C4H18Cl6Hg3N2O2S2 (P-1): calculated and measured properties

### Volume
| source | value | notes |
|---|---|---|
| r2SCAN+rVV10 | 12.43 Å³/atom | calculated |
| experiment | 12.81 Å³/atom | 193 K, diffraction |